{"compound": "HgCd2STe2", "space_group": "C2, no. 5", "method": "r2SCAN0", "calculated smallest direct gap [eV]": 1.953}
{"compound": "Rb4SSe", "space_group": "P4/mmm", "system": "+1% biaxial strain in the (001) plane", "method": "WC", "volume [Å³ per atom]": 40.5}
{"compound": "MgHfSiO5", "space_group": "Cc", "system": "on the lattice of MgTiSiO5", "method": "optB88-vdW", "calculated band gap [eV]": 4.70}
{"compound": "ScAu2Si2", "space_group": "I4/mmm", "method": "optPBE-vdW", "energy of formation [eV per atom]": -0.32}
{"compound": "Mg2Zn3Al", "space_group": "R-3m, no. 166", "system": "biaxial ε_∥ = -0.8%, (0001) plane", "method": "r2SCAN", "lowest optical phonon at the zone centre (negative if imaginary) [cm⁻¹]": 78.71}
{"compound": "Ga5B3N6As2", "space_group": "P3m1, no. 156", "method": "r2SCAN-L", "remark": "doubtful: it includes the strain energy of another functional's geometry", "energy of formation [eV per atom]": -0.22}
{"compound": "CaZn2AlSi", "space_group": "Imm2", "method": "PET-OMat-S (machine-learned potential)", "shear modulus (Hill average) [GPa]": 42.91, "Young's modulus (Hill average) [GPa]": 105.2, "Poisson's ratio (Hill average)": 0.226, "longitudinal speed of sound in a polycrystal [km/s]": 5.502, "transverse speed of sound in a polycrystal [km/s]": 3.272, "elastic Debye temperature [K]": 406.2}
{"compound": "TaS2", "space_group": "R-3m, no. 166", "system": "biaxial ε_∥ = -0.8%, (0001) plane", "method": "HSE06+D3(BJ)", "density of states within about 0.2 eV of the Fermi level [states/eV per atom]": 0.373, "mean Fermi velocity [10⁵ m/s]": 6.880, "energy relative to the unstrained cell [meV/atom]": 1.814, "mean in-plane stress, positive in tension [GPa]": -1.977}
{"compound": "MgCdS2", "space_group": "Pc, no. 7", "method": "r2SCAN", "highest zone-centre vibration of the computed cell [cm⁻¹]": 367.9}
{"compound": "NaCaHgSb", "space_group": "F-43m", "method": "PET-OMAD-S (machine-learned potential)", "lowest optical phonon at the zone centre (negative if imaginary) [cm⁻¹]": 58.77, "mean lattice thermal conductivity at 300 K [W/(m K)]": 0.709, "mean lattice thermal conductivity at 300 K with a single isotope of each element [W/(m K)]": 0.711}
{"compound": "SrLa", "space_group": "P4/nmm, no. 129", "method": "HSE06", "remark": "doubtful", "mean Fermi velocity [10⁵ m/s]": 2.211}
{"compound": "Al3BN2P2", "space_group": "P-4m2, no. 115", "system": "under biaxial strain of +2.4% in the (001) plane, other dimensions fixed", "method": "r2SCAN", "remark": "without LO-TO splitting", "top optical phonon [cm⁻¹]": 694}
{"compound": "Au3CuAg2", "space_group": "C2/m, no. 12", "method": "HSE06", "calculated band gap [eV]": 0.00}
{"compound": "Al3NP2", "space_group": "P63mc, no. 186", "method": "HSE06", "volume [Å³ per atom]": 16.8}
{"compound": "GaAl5As6", "space_group": "Pmm2, no. 25", "method": "r2SCAN", "lattice constant a [Å]": 4.016, "lattice constant b [Å]": 12.05, "lattice constant c [Å]": 5.668, "density [g/cm³]": 3.962, "mean distance to the nearest neighbour [Å]": 2.457}
{"compound": "MgCdZn4O6", "space_group": "P3m1, no. 156", "method": "PET-OMAD-S (machine-learned potential)", "bulk modulus [GPa]": 129}
{"compound": "GaP", "space_group": "P-6m2, no. 187", "method": "PBEsol", "volume [Å³ per atom]": 17.0, "experimental value": "GaP (F-43m): volume 20.24 Å³/atom (diffraction)"}
{"compound": "Nb4N3", "space_group": "R-3m", "method": "PET-MAD-S 1.6 (machine-learned potential)", "shear modulus (Hill average) [GPa]": 72.15, "Young's modulus (Hill average) [GPa]": 191.0, "elastic constant C11 [GPa]": 267.8, "elastic constant C12 [GPa]": 78.87, "elastic constant C13 [GPa]": 209.1, "elastic constant C33 [GPa]": 317.9}
{"compound": "Ge6SiO8", "space_group": "F-43m, no. 216", "method": "r2SCAN", "onset of strong absorption (10 per μm) [eV]": 3.689, "reflectance at 589 nm [%]": 14.26, "refractive index at 589 nm": 2.214, "extinction coefficient at 589 nm": 0.000, "refractive index at 193 nm": 2.104, "extinction coefficient at 193 nm": 1.172}
{"compound": "Ga2Al2N3Sb", "space_group": "P3m1, no. 156", "system": "under an applied pressure of 5 GPa", "method": "PBEsol", "remark": "without LO-TO splitting", "top optical phonon [cm⁻¹]": 739}
{"compound": "ScTlGeI6", "space_group": "P312, no. 149", "method": "PBEsol", "elastic Debye temperature [K]": 108.8}
{"compound": "alpha-Ti", "space_group": "P63/mmc, no. 194", "system": "biaxial ε_∥ = +1.2%, (10-10) plane", "method": "LDA (VWN)", "density of states within about 0.2 eV of the Fermi level [states/eV per atom]": 1.246, "mean Fermi velocity [10⁵ m/s]": 2.528}
{"compound": "Cd3HgZn2Se6", "space_group": "Cm, no. 8", "method": "r2SCAN", "energy of formation [eV per atom]": -0.69}
{"compound": "MgCd2Se2Te", "space_group": "Imm2", "system": "on the lattice of MgZn2Se2Te", "method": "r2SCAN", "mean distance to the nearest neighbour [Å]": 2.501, "mean distance from the Cd site to its 4 nearest neighbours [Å]": 2.580}
{"compound": "orthorhombic Cu2GeSe3", "space_group": "Imm2", "system": "+1% biaxial strain in the (010) plane", "method": "r2SCAN", "density of states within about 0.2 eV of the Fermi level [states/eV per atom]": 0.143, "energy relative to the unstrained cell [meV/atom]": 1.698, "mean in-plane stress, positive in tension [GPa]": 1.243}
{"compound": "CdBiS2Br", "space_group": "C2/m, no. 12", "method": "PBEsol", "lowest optical phonon at the zone centre (negative if imaginary) [cm⁻¹]": 37.11, "mean electronic relative permittivity": 9.090, "long-wavelength refractive index (mean over directions)": 3.015}
{"compound": "LuWN3", "space_group": "Pm, no. 6", "method": "LAK", "remark": "doubtful: it includes the strain energy of another functional's geometry", "energy of formation [eV per atom]": -1.15}
{"compound": "Ga3AlAs3Sb", "space_group": "Amm2", "method": "LDA", "remark": "doubtful: the gap is so narrow that the bands may be crossed or inverted", "calculated smallest direct gap [eV]": 0.124}
{"compound": "Ti3In", "space_group": "I4/mmm, no. 139", "system": "+1% [001] uniaxial strain", "method": "PBEsol", "lowest optical phonon at the zone centre (negative if imaginary) [cm⁻¹]": 133.3}
{"compound": "AgPbSeI", "space_group": "R3m", "method": "PBEsol", "shear modulus (Hill average) [GPa]": 11.60, "Young's modulus (Hill average) [GPa]": 32.17, "elastic constant C11 [GPa]": 63.73, "elastic constant C12 [GPa]": 39.46, "elastic constant C13 [GPa]": 40.40}
{"compound": "PbSn", "space_group": "Pmna", "method": "HSE06", "density of states within about 0.2 eV of the Fermi level [states/eV per atom]": 0.140}
{"compound": "MgCdPbZnSe4", "space_group": "I-4, no. 82", "system": "+2% [110] uniaxial strain", "method": "r2SCAN", "remark": "without LO-TO splitting", "top optical phonon [cm⁻¹]": 270}